Simulation summary

r2SCAN meta-GGA run on Mn2RuSi (F-43m) finished: density = 7.81 g/cm³, energy above competing phases = 58 meV/atom, cohesive energy = 4.72 eV/atom, states at Fermi level = 0.56 per eV per atom
r²SCAN+rVV10 run on LaGe3 (R-3m, No. 166) finished: shear modulus = 36 GPa, Young's modulus = 93 GPa
r2SCAN meta-GGA run on Ir2Ga (Pnma, No. 62) finished: formation energy = -0.21 eV/atom
r2SCAN meta-GGA run on AgSbTe (Pnma) finished: volume = 33.4 Å³/atom
r2SCAN meta-GGA run on Zr2Ni3Si (P63/mmc, No. 194), (10-10) surface (remark: on (10−10), nearest to Ni and Zr) finished: barrier to splitting adsorbed H2O in r2SCAN = 0.11 eV, energy of H2O's fragments side by side in r2SCAN = -2.96 eV, transition-state energy for splitting H2O in r2SCAN = -1.045 eV
r²SCAN+rVV10 run on B2 YZn (Pm-3m, No. 221) finished: formation energy = -0.38 eV/atom; vs measured: formation enthalpy -89.7 kJ/mol (give or take 0.023, extrapolated from higher temperatures, at 298 K, from the vapour pressure of zinc)
r2SCAN meta-GGA run on Sr2TaN3 (C2/c, No. 15) finished: volume = 17.8 Å³/atom; vs measured: volume 17.68 Å³/atom (diffraction)
r2SCAN meta-GGA run on YZr3N (Pm-3m, No. 221), (100) surface finished: surface energy = 1.34 J/m2